orthorhombic Ga₂AlAs₃ (#44), +1% uniaxial deformation along [010] / PBE+D4 / mean atomic volume 23 Å3/atom
Ba4NiNbO8 (Cmmm) / PBE+U / a-axis lattice constant 5.806 Å / lattice parameter b 13.29 Å / lattice parameter c 5.792 Å
wurtzite gallium nitride, sheared by +3.6% between the [0001] and [112̄0] axes / GFN1-xTB (tight binding) / strain energy per atom 2.214 meV per atom / σ_shear 1.516 GPa
tetragonal Cr₃Mn₃Zn₂C₂ (#115) / revPBE (remark: doubtful: it includes the strain energy of another functional's geometry) / formation enthalpy 0.0 eV atom⁻¹
monoclinic ordered Ge₀.₂₅Si₀.₇₅ (#10), +1% uniaxial deformation along [100] / DFT (PBE) / mean atomic volume 21 Å3/atom
HfZrO4 (Pc) / DFT (PBEsol) (remark: without LO-TO splitting) / ω_max(Γ) 725 1/cm
trigonal In₆As₅Sb (#156) / DFT (PBEsol) / lowest zone-center optical phonon frequency (negative if imaginary) 21.32 1/cm
trigonal Cd₃S₂Se (#156), +2% uniaxial deformation along [0001] / Stillinger-Weber (force field) / mean atomic volume 26 Å3/atom
tetragonal MgPbO₂ (#99) / MS2 (remark: doubtful: it includes the strain energy of another functional's geometry) / formation enthalpy -1.8 eV atom⁻¹
monoclinic TiVCo₂Si₂ (#11) / DFT (PBEsol) / DOS near E_F (about ±0.4 eV) 0.788 states/eV per atom
ordered Ta₀.₅Nb₀.₅MoSe₄, sheet / DFT (r2SCAN) / DOS near E_F (about ±0.2 eV) 0.490 states/eV per atom
rhombohedral lithium indium oxide (#166), -0.75% uniaxial deformation along [0001] / PET-OMAD-S (machine-learned potential) / mean atomic volume 11 Å3/atom
tetragonal perovskite strontium hafnate / DFT (PBE) / total (electronic + ionic) dielectric constant 39; vs experiment: SrHfO3 (Pnma): static permittivity = 28 (single crystal)
NbRuCN (P3m1) / DFT (PBE) / mean atomic volume 11 Å3/atom
orthorhombic Al₄P₂BiSb (#25), +2.4% uniaxial deformation along [010] / DFT (PBEsol) / a-axis lattice constant 4.131 Å / lattice parameter b 8.465 Å / lattice parameter c 5.792 Å / density 4.104 g/cc / average distance from each atom to its closest neighbor 2.491 Å / shortest Bi–neighbor distance in the first coordination shell 2.671 Å
Bi (P4/nmm), at 4.5 GPa / DFT (r2SCAN) / DOS near E_F (about ±0.2 eV) 0.516 states/eV per atom / Fermi velocity averaged over the Fermi surface 14.52 10⁵ m/s
Sb2PCl2I, sheet / revPBE+D3(BJ) / E_vac − E_CBM 3.8 eV
trigonal ordered WSe₁.₅Te₀.₅ (#156), at 8 GPa / mBJ / directionally averaged hole effective mass (harmonic mean) 0.747 m₀
cubic Pb₂ZrSnO₆ (#225) / DFT (r2SCAN) (remark: doubtful) / directionally averaged hole effective mass (harmonic mean) 0.821 m₀
orthorhombic Fe₄Se₃F₅ (#63) / DFT (PBEsol) (remark: not the ground state) / DOS near E_F (about ±0.4 eV) 0.801 states/eV per atom / degree of spin polarisation around E_F -55.71 % / maximum local spin moment 3.360 μB
orthorhombic Ag₆SnSb (#25), +3% (001) biaxial strain / LAK / calculated E_gap 0.0 eV
monoclinic Hf₅NbC₆ (#12), +2% biaxial strain in (001), no Poisson relaxation / DFT (r2SCAN) (remark: doubtful) / strain energy per atom 18.98 meV per atom
Ge5Si3 (P3m1) / GFN1-xTB (tight binding) / mean atomic volume 23 Å3/atom
orthorhombic tungsten(VI) dichloride dioxide (#26), -2% uniaxial deformation along [100] / r2SCAN+rVV10 (remark: doubtful) / electron band mass 0.67 m₀
hexagonal Nb₂TaMoP₄ (#187) / MACE-MPA-0 (machine-learned potential) / compression modulus 209 GPa
rock-salt LiCl (Fm-3m), at 3 GPa / CHGNet 0.3.0 (machine-learned potential) / mean atomic volume 16 Å3/atom; vs experiment: LiCl (Fm-3m) at ambient pressure: volume = 17.00 Å³/atom (diffraction)
Sc2O3 (R-3c), +1% uniaxial strain along [0001] / rigid-ion Morse (force field) / mean atomic volume 12 Å3/atom; vs experiment: unstrained Sc2O3 (Ia-3): volume = 11.92 Å³/atom (diffraction)
rhombohedral GaAlO₃ (#160), +2% biaxial strain in (0001), no Poisson relaxation / TPSS / directionally averaged hole effective mass (harmonic mean) 0.697 m₀ / strain energy per atom 12.43 meV per atom / average in-plane stress (σ_xx + σ_yy)/2 (tensile > 0) 10.27 GPa
tetragonal Mg₂Co₃Ni₃C₂ (#115), -1.5% (001) biaxial strain / DFT (LDA) / strain perpendicular to the (001) plane 0.884 %
GeSiO4 (I41md) / DFT (PBEsol) / formation enthalpy -2.2 eV atom⁻¹
hexagonal ordered Pt₂Sn₁.₅Si₁.₅ (#187) / PET-MAD-S 1.6 (machine-learned potential) (remark: without LO-TO splitting) / ω_max(Γ) 258 1/cm
tetragonal aluminum tantalate (#109) / DFT (r2SCAN) (remark: doubtful: it includes the strain energy of another functional's geometry) / formation enthalpy -3.2 eV atom⁻¹